First-principles data

compound  symmetry  case  method  remark  V/N [Å^3/atom]  expt.
CSe₂  Pa-3  at 6 GPa  vdW-DF2  -  23.9  -
ScMnPt2  P4/mmm  -2.4% biaxial strain in the (001) plane  WC  -  15.1  -
Ti4MoCu3  P4/mmm  -  DFT (PBEsol)  -  14.4  -
bcc Fe  Im-3m  -1.6% uniaxial strain along [111]  EAM (force field)  -  11.5  unstrained Fe (Im-3m): volume 11.77 Å³/atom (300 K, diffraction)
CdAuF₅  P-1  (001) plane strained biaxially by -1.5%  DFT (r2SCAN)  -  15.8  -
As₉Se₄S₂  P-1  -  DFT (r2SCAN)  -  23.0  -
TaCoNi  Cmcm  -  DFT-LDA  -  12.3  -
Bi2Te3  Imm2  -  DFT (PBEsol)  -  34.6  Bi2Te3 (R-3m): volume 33.95 Å³/atom (diffraction)
WMoIrCu  Pmm2  at 10 GPa  DFT (r2SCAN)  -  13.9  -
KZnCoH₆  P312  at 10 GPa  DFT (r2SCAN)  -  8.9  -
ordered SnS₀.₂Te₀.₈  Imm2  -  DFT (PBEsol)  -  30.0  -
ErAl₂  Fd-3m  (001) plane strained biaxially by +0.8%  SevenNet-0 (machine-learned potential)  -  20.0  -
YAgSe₂  C2/m  (100) plane strained biaxially by +1.5%  PET-MAD-S 1.6 (machine-learned potential)  -  26.8  -
NiGe  C2/m  -  r2SCAN+rVV10  -  13.1  NiGe (Pnma): volume 13.40 Å³/atom (diffraction)
Hf5Au  C2/m  -  DFT (PBEsol)  -  20.5  -
RuPt₄Zn  P4/mmm  -  hybrid DFT (HSE06)  -  14.5  -
Lu₃Ga₂Al₂N₇  R3m  -  DFT (PBEsol)  -  10.7  -
ordered In₀.₅Ga₀.₅S₀.₅Te₀.₅  R3m  -  rev-vdW-DF2  -  28.8  -
AgAlGeO₄  I-4  -  DFT (r2SCAN)  -  14.3  -
ScTe  P6₃/mmc  (0001) plane strained biaxially by -1%  DFT (r2SCAN)  -  25.2  unstrained ScTe (P63/mmc): volume 24.71 Å³/atom (293 K, diffraction)
Pt₃TeS₃Se₂  P3m1  -  r2SCAN+D3(BJ)  -  20.0  -
CrAu₂  Pnma  -  DFT (PBEsol)  not the ground state  16.3  -
La₂AsBr₂  P-3m1  -  rev-vdW-DF2  -  32.2  -
Ag2HgSiSSe3  Cm  -  MACE-MPA-0 (machine-learned potential)  -  26.0  -